Simulation summary

AM05 run on PbSi3CGe3 [#25] (remark: doubtful: it includes the strain energy of another functional's geometry) finished: formation enthalpy = 0.3 eV/atom
r²SCAN run on GaAlNAs [#1], Cm order with 67% unlike pairs finished: lattice parameter a = 3.555 Å, unit-cell parameter b = 6.172 Å, cell length c = 6.313 Å, density ρ = 4.709 g/cm³, mean nearest-neighbor separation = 2.070 Å
SCAN run on LiMnO2 (lithium manganese dioxide) [#2] finished: maximum atom-resolved spin moment = 3.563 μB; vs expt.: LiMnO2 (Pmmn): ordered moment 3.69 μB (for Mn, at 11 K, by neutron diffraction, on a powder)
GGA-PBEsol run on AlInO3 [#155], +0.8% biaxial strain in the (11-20) plane finished: average electron effective mass = 0.26 mₑ
GGA-PBEsol run on Mg2GeSiO6 [#146] finished: hole effective mass (harmonic mean over directions) = 2.182 mₑ
GGA-PBEsol run on SnSi5 [P3m1] finished: bulk modulus B = 79 GPa
r²SCAN run on AlGaSc2O6 [#146], on the lattice of Sc2InAlO6 finished: elastic stiffness constant C33 = 205.9 GPa, elastic stiffness constant C44 = 52.81 GPa, ν (Hill average) = 0.276, longitudinal sound velocity vl (polycrystalline) = 7.112 km/s, S-wave velocity of the polycrystalline material = 3.955 km/s, Debye temperature from elastic constants = 588.2 K
GGA-PBEsol run on Fe3MoGe4 [#146] finished: formation enthalpy = -0.1 eV/atom
GGA-PBEsol run on TaP (tantalum monophosphide) [#187] finished: electronic DOS in a window of about ±0.2 eV centered on the Fermi energy = 0.147 states/eV per atom, Voigt–Reuss–Hill shear modulus = 134.0 GPa, polycrystalline Young's modulus (Hill) = 333.2 GPa, elastic stiffness constant C11 = 310.2 GPa, elastic stiffness constant C12 = 125.1 GPa, elastic stiffness constant C13 = 170.1 GPa
WC run on Sn3MoS8 [#166] (remark: not the ground state) finished: net spin moment = 0.1 μB per atom
PET-OMat-S (machine-learned potential) run on PtTi3Si4 [#6] finished: formation enthalpy = -0.6 eV/atom
GGA-PBE run on Nb3W3C2N4 [Cm] finished: formation enthalpy = -0.5 eV/atom
rev-vdW-DF2 run on BP [P-6m2] (remark: without LO-TO splitting) finished: ω_max(Γ) = 965 cm-1; vs expt.: BP (zinc blende, F-43m): highest zone-centre phonon 794 cm⁻¹ (300 K, Raman scattering)
r²SCAN run on YLuSi2O7 [C2], +1.6% uniaxial strain along [001] finished: average electron effective mass = 0.50 mₑ
GGA-PBEsol run on AlNbO4 (aluminum orthoniobate) [#115], at 6 GPa finished: computed VBM–CBM gap = 2.3 eV
SCAN run on VZr3Hf2N6 [#156] finished: electronic DOS in a window of about ±0.4 eV centered on the Fermi energy = 0.352 states/eV per atom
PBEsol+D3(BJ) run on double perovskite caesium silver indium bromide, at 6 GPa (remark: without LO-TO splitting) finished: ω_max(Γ) = 249 cm-1
GGA-PBEsol run on CrNbO4 [Cmmm] finished: electronic DOS in a window of about ±0.2 eV centered on the Fermi energy = 0.194 states/eV per atom, spin polarization ratio near the Fermi energy = 83.42 %, maximum atom-resolved spin moment = 2.677 μB
GGA-PBEsol run on AlBP2 [#156] finished: density ρ = 2.626 g/cm³, mean nearest-neighbor separation = 2.080 Å, lattice parameter a = 3.487 Å, cell length c = 5.989 Å, ⟨dNN⟩ (Al site, 4-fold coordination) = 2.289 Å
GGA-PBEsol run on PdRuSi4 [#166] finished: formation enthalpy = -0.4 eV/atom
MACE-MPA-0 (machine-learned potential) run on ZrSe [#194] finished: volume per atom = 20 Å³ per atom
MACE-MPA-0 (machine-learned potential) run on WTiGe [#189], -0.5% biaxial strain in the (11-20) plane finished: volume per atom = 16 Å³ per atom
GGA-PBE run on Si5C2Ge3 [#119] finished: electronic DOS in a window of about ±0.2 eV centered on the Fermi energy = 0.125 states/eV per atom
CHGNet 0.3.0+D3(BJ) (machine-learned potential) run on Cd2SeS [P-4m2], +1% uniaxial strain along [100] finished: volume per atom = 27 Å³ per atom
LAK run on Ti2CN [#156] finished: electronic DOS in a window of about ±0.4 eV centered on the Fermi energy = 0.292 states/eV per atom
GGA-PBE run on Zr3GeO8 [#12] finished: S-wave velocity of the polycrystalline material = 4.217 km/s, Debye temperature from elastic constants = 607.7 K
GGA-PBE run on brookite (titanium(IV) oxide), +1.5% biaxial strain in the (100) plane (remark: without LO-TO splitting) finished: ω_max(Γ) = 801 cm-1; vs expt.: unstrained TiO2 (rutile, P42/mnm): highest zone-centre phonon 826 cm⁻¹ (B2g, highest Raman-active mode)
GGA-PBEsol run on Li2Sb2O3Te3 [#146], -1% uniaxial strain along [0001] finished: electronic DOS in a window of about ±0.2 eV centered on the Fermi energy = 0.096 states/eV per atom, energy relative to the unstrained structure = 0.475 meV/atom, uniaxial stress σ (positive in tension) = -0.654 GPa
GGA-PBEsol run on rocksalt zirconium monophosphide finished: bulk modulus B = 148 GPa
MACE-MPA-0 (machine-learned potential) run on Ag3IrTi4 [#123] (remark: without LO-TO splitting) finished: ω_max(Γ) = 218 cm-1
GGA-PBEsol run on MgNaSb [#129], -1.2% biaxial strain in the (001) plane finished: computed minimum direct band gap = 1.098 eV
HSE06@PBE run on ZnCdSe2 [#160] finished: computed minimum direct band gap = 1.438 eV; vs expt.: ZnCdSe2 (alloy, F-43m): band gap 2.1 eV (experimental value quoted from Adachi's 2009 compilation)